PET-OMat-S (machine-learned potential) gives KLiNb2O6 [R3m] (+1.6% biaxial strain parallel to (0001)) a mean atomic volume of 17.8 A^3/atom.

DFT (PBE) predicts that tetragonal LaOCl [P4/nmm] (+4.5% biaxial strain in (100), no Poisson relaxation) has an average distance from each atom to its closest neighbor of 2.690 Å, a shortest O nearest-neighbour distance of 2.381 Å and a longest O bond length in the first coordination shell of 2.468 Å.

MACE-MPA-0 (machine-learned potential) gives cinnabar HgTe (pressure: 0.5 GPa) (remark: without LO-TO splitting) an ω_max(Γ) of 165 cm⁻¹. Experiment gives HgTe (zinc blende, F-43m) a highest zone-centre phonon of 116 cm⁻¹ (film, 1.5 K, resonant Raman scattering).

PBE+D3 gives BaZnSbF [P4/nmm] a calculated band-gap energy of 0.00 eV.

MEAM (force field) gives MnFe2Ni9 [Cmmm] (remark: without LO-TO splitting) an ω_max(Γ) of 306 cm⁻¹.

PBE+D3(BJ) predicts that Se [P3_121] (+2.4% biaxial strain in (0001), no Poisson relaxation) has an E_strained − E_unstrained of 2.246 meV per atom and a direction-averaged in-plane stress σip (positive for tension) of 0.948 GPa.

DFT (PBE) predicts that InNbS4 [R-3m] (pressure: 20 GPa) (remark: doubtful) has an electronic DOS in a window of about ±0.2 eV centered on the Fermi energy of 0.331 states/eV per atom.

DFT (PBEsol) gives WNbO4 [Cmmm] (lattice parameters set to WTiO4 values) an electronic DOS in a window of about ±0.2 eV centered on the Fermi energy of 0.507 states/eV per atom.

DFT (PBE) predicts that Ge7Si [Cmm2] (+2% biaxial strain in (001), no Poisson relaxation) has an E_strained − E_unstrained of 8.798 meV per atom and a direction-averaged in-plane stress σip (positive for tension) of 2.872 GPa.

DFT (PBE) gives SnC [P3m1] (pressure: 4.5 GPa) a lattice constant a of 3.554 Å, a cell parameter along the c axis of 14.53 Å, a ρ_calc of 6.829 g/cc, an average distance from each atom to its closest neighbor of 2.176 Å and an average of the 4 shortest interatomic distances from the Sn site of 2.177 Å.

DFT (PBEsol) predicts that LiAsCr4O8 [Imm2] has a ρ_calc of 4.790 g/cc, an average distance from each atom to its closest neighbor of 1.973 Å, a lattice constant a of 5.954 Å, a b of 5.957 Å, a cell parameter along the c axis of 8.169 Å and an average of the 4 shortest interatomic distances from the As site of 2.006 Å.

LAK gives PtPdSi2 [Pmc2_1] (ε_[010] = +1.5%, uniaxial) an electronic DOS in a window of about ±0.2 eV centered on the Fermi energy of 0.239 states/eV per atom.

DFT (PBEsol) predicts that ZrTi2VO8 [Cm] has a ΔEf of -3.03 eV atom⁻¹.

BKS (force field) predicts that fluorite-type SiO2 [Fm-3m] (remark: doubtful) has a relative energy vs. the Pna21 polymorph of 733.9 meV per atom.

HSE06 hybrid DFT predicts that Ba4Y2ScInSe10 [Cm] has a calculated band-gap energy of 2.37 eV.

r2SCAN meta-GGA predicts that Tl2PbO3 [Cmcm] has a ΔEf of -0.75 eV atom⁻¹.

DFT (PBE) predicts that MnFe3Pd2Pt2 [P4mm] has a magnetic moment per atom of 1.76 μ_B/atom.

revPBE+D3 predicts that ε-GaSe has a calculated band-gap energy of 0.59 eV. In the lab, it shows a band gap of 2.0 eV (300 K).

r2SCAN meta-GGA predicts that Y2ScInN4 [R-3m] has a wavenumber of the lowest-lying optical phonon at the Brillouin zone centre (negative if imaginary) of 95.04 cm⁻¹.

DFT (PBE) gives 15R-ZnS [R3m] a ΔEf of -0.82 eV atom⁻¹. When ZnS (sphalerite, F-43m) is measured, the formation enthalpy is -202.9 kJ/mol (298 K).

SCAN predicts that WMo [R-3m] has a calculated band-gap energy of 0.00 eV.

PET-OMat-S (machine-learned potential) predicts that Sr2RhO4 [I4/mmm] (at 3 GPa) has a mean atomic volume of 13.7 A^3/atom.

PET-OMAD-S (machine-learned potential) gives TiB12C2 [R-3m] a K0 of 209 GPa.

DFT (PBE) gives Ba2ZnTeO6 [Fm-3m] a mean atomic volume of 14.1 A^3/atom.